DFT results

According to time-dependent LDA, VMo7 (Im-3m) has a TDDFT principal electron energy-loss peak position of 24.6 eV.
At the r²SCAN level, NbTa6Ge (Pmm2, No. 25) shows an electron group velocity at the Fermi surface of 2.58 10⁵ m/s.
At the r²SCAN+rVV10 level, SrSb4 (Im-3m, No. 229) shows an average volume per atom of 35.1 Å³/atom.
According to r²SCAN, CdAuLa (P-62m, No. 189) has an Allen-Dynes logarithmic average frequency ωln calculated with the r2SCAN functional of 8.8 meV, a λL (clean limit, r2SCAN) of 67 nm, a coherence length ξ of the defect-free superconductor calculated with the r2SCAN functional of 275 nm, a Fermi-surface variation of the superconducting energy gap Δ calculated with r2SCAN of 31 %, a twice the first moment of the Eliashberg function α²F(ω) in r2SCAN of 59 meV² and a thermodynamic critical field Hc at 0 K of 14 mT.
At the r²SCAN level, Ra2Pd2Cd (Immm) shows a density of 8.59 g/cm³, a formation energy with respect to competing phases of 33 meV atom⁻¹, a cohesive energy of 2.88 eV/atom and an electronic density of states at the Fermi level N(EF) of 0.66 per eV per atom.
According to r²SCAN, SnHf2Rb2O7 (P-1, No. 2) has a formation enthalpy of -2.74 eV/atom.
At the r²SCAN level, PbBi2Nb2O9 (I4/mmm) shows a DOS effective mass of electrons mde of 1.64 mₑ, an effective electron mass mn* in the direction of lowest mass of 0.32 mₑ, a splitting between the lowest and next conduction bands at the conduction band minimum of 0.00 eV, a DOS effective mass md* for holes of 2.49 mₑ, a hole effective mass in the lightest direction of 0.58 mₑ and a vertical energy spacing from the valence band edge to the next band below of 0.74 eV.
At the r²SCAN, from the optical spectrum level, Cu2BaLi3Si2 (R-3m, No. 166) (wavelength: 633, thickness: 10) shows an intraband plasma frequency of 4.11 eV.
At the r²SCAN level, KHCO3 (P1, No. 1) shows a formation enthalpy of -1.60 eV/atom.
At the r²SCAN level, PrRu2B2 (Fddd) shows a formation enthalpy of -0.57 eV/atom.
At the r²SCAN+rVV10 level, famatinite (Cu3SbS4) shows a density of 4.78 g/cm³, a formation energy with respect to competing phases of 18 meV atom⁻¹ and a cohesive energy of 3.75 eV/atom. When it is measured, the density is 4.687 g/cm³ (famatinite, 299 K, X-ray density).
According to r²SCAN+rVV10, BiLaCa (I4/mmm, No. 139) has a formation enthalpy of -0.92 eV/atom.
At the a Pourbaix diagram (r²SCAN, with tabulated energies of ions and oxides) level, SrPo6Te2 (P4/nmm) (pH: 7) shows a ΔG_pbx (pH 7, 1.23 V) of 2.72 eV/atom, a proportion of atoms other than O and H forming aqueous or gaseous species at 1.23 V and pH 7 of 33 % and a V(O-containing solid products)/V(parent) at pH 7, E = 1.23 V of 0.8.
According to r²SCAN, Pd2PtCd (P4/mmm) has a net spin moment of 0.00 μB per atom.
According to r²SCAN, RhBaH3 (Pm-3m, No. 221) has a formation energy with respect to competing phases of 67 meV atom⁻¹.
At the rev-vdW-DF2 level, Na3HO (P6_3mc, No. 186) shows a net spin moment of 0.00 μB per atom.
At the r²SCAN level, ScAu2LuO4 (P2/m, No. 10) shows a formation enthalpy of -2.41 eV/atom.
According to PBEsol, from the optical spectrum, Ag2Pt4Mg4Ge5 (I-4, No. 82) (wavelength: 633, thickness: 10) has an intraband plasma frequency of 4.49 eV.
At the r²SCAN+rVV10 level, CsKAu2 (P-6m2) shows a flat-surface solar absorptance of 58 %, a negative of the ratio of the real to the imaginary part of the permittivity at 1064 nm of 1.53, a reflectance at 1064 nm of 50 %, a daylight transmittance at a film thickness of 10 nm of 88 % and a reflectance contrast between polarisations at 1064 nm of 69 points.
At the r²SCAN level, Pd6PrSi4 (P-6m2, No. 187) (remark: 4f levels left out) shows a theoretical E_gap of 0.00 eV.
At the r²SCAN level, Suzuki-type MgLi6Cl8 (Fm-3m, No. 225) shows a highest Γ-point phonon frequency without LO–TO splitting of 399 cm-1, a position of the strongest IR band of 186 cm-1, a strength of the most intense infrared absorption line normalised to the summed strength of all lines of 59 %, an IR intensity of the strongest mode of 2867 km/mol per formula unit and a volume-normalised total infrared band strength of 17.85 km/mol per Å³.
According to GGA-PBEsol, CuNiBaP2 (I-4m2, No. 119) has an average volume per atom of 18.0 Å³/atom.
According to GGA-PBEsol, AlGaCa (P-6m2, No. 187) (wavelength: 300, thickness: 10) has a CIE b* of 12, a CIELAB chroma of 12, a flat-surface solar absorptance of 37 %, a daylight transmittance at a film thickness of 10 nm of 25 %, a width of the hyperbolic energy window of 0.37 eV and a reflectance contrast between polarisations at 300 nm of 24 points.
According to r²SCAN, Ag3RhNb2S6 (R-3m) has a net spin moment of 0.00 μB per atom.
At the r²SCAN level, BiAcOS2 (C2/m, No. 12) shows a DOS effective mass of electrons mde of 1.58 mₑ, an effective electron mass mn* in the direction of lowest mass of 0.29 mₑ, an effective electron mass mn* in the direction of largest mass of 35.81 mₑ, a splitting between the lowest and next conduction bands at the conduction band minimum of 0.11 eV, a DOS effective mass md* for holes of 3.51 mₑ and a hole effective mass in the lightest direction of 1.50 mₑ.
According to r²SCAN+rVV10, ZrSiTe (I4/mmm, No. 139) has a formation enthalpy of -0.85 eV/atom.
At the GGA-PBEsol level, Nb2ReAl (Fm-3m) shows a theoretical E_gap of 0.00 eV.
At the PBEsol, fully quasi-harmonic level, Pt2Pd2Ca2As3 (I-4m2, No. 119) shows a mean linear thermal expansion coefficient at room temperature (full QHA, PBEsol) of 10.3 ppm/K.
At the r²SCAN level, Cu3LiS2 (Pn-3m, No. 224) shows an average volume per atom of 14.1 Å³/atom.
According to GW (G0W0 from r²SCAN), SnB2O3F2 (P31m, No. 157) has a theoretical E_gap of 7.27 eV. When it is measured, the band gap is 5.1 eV (powder, UV-vis reflectance).
At the r²SCAN+rVV10 level, NaCdSb (Pnma) shows a formation enthalpy of -0.42 eV/atom.
At the r²SCAN level, MnF2 (Fm-3m) shows a density of 4.49 g/cm³, a formation energy with respect to competing phases of 34 meV atom⁻¹ and a cohesive energy of 4.52 eV/atom. Experiment gives MnF2 (P42/mnm) a density of 3.98 g/cm³ (single crystal) and a cohesive energy of 4.44 eV per atom (heats of formation).